Simulation summary

formula & space group & case & functional & net magnetic moment μ [μB per atom] & experiment \\
\hline
trigonal Se6 Ti2 W1 & P$\bar{3}$1m & - & r2SCAN meta-GGA & 0.22 & - \\
USSe & Pnma & +0.5% uniaxial strain along [100] & HSE06 hybrid DFT & 0.67 & USSe (Pnma): net moment = 0.363 μB/atom (at 2 K, by SQUID magnetometry, on a single crystal) \\
D019 Fe$_{3}$Ge & P6$_{3}$/mmc & +2.4% strain applied along the [0001] axis & DFT-LDA & 1.49 & unstrained Fe3Ge (ε (hexagonal), P63/mmc): saturation moment per atom = 1.65 μB \\
tetragonal Co1 Cs1 Cu1 S2 & I$\bar{4}$m2 & +1.5% strain applied along the [001] axis & DFT (PBEsol) & 0.53 & - \\
CaCo5 & P6/mmm & - & BEEF-vdW & 1.31 & - \\
cubic Co1 Cr1 Mn2 & Fm$\bar{3}$m & biaxial ε$_{∥}$ = +0.8%, (110) plane & r2SCAN meta-GGA & 2.79 & - \\
trigonal Fe1 I1 O6 Rb1 & P312 & at a pressure of 5 GPa & HSE06 hybrid DFT & 0.22 & - \\
D03-ordered Fe$_{3}$Al & - & biaxial ε$_{∥}$ = -1%, (111) plane & WC & 1.47 & unstrained Fe3Al (Fm-3m): saturation moment per atom = 1.3 μB \\
rhombohedral Hf2 S6 V1 & R$\bar{3}$ & (0001) biaxial strain, ε$_{∥}$ = +3%, ε$_{⊥}$ = 0 & r2SCAN+D3(BJ) & 0.11 & - \\
Co2PdSiO4 & Fmm2 & +3% biaxial strain in the (001) plane, other dimensions held & HSE06 hybrid DFT & 0.75 & - \\
tetragonal Ag2 Mn1 S4 Si1 & I$\bar{4}$2m & all spins aligned parallel & LDA+U & 0.62 & - \\
W3NiB3 & Cmcm & - & DFT (PBE) & 0.00 & - \\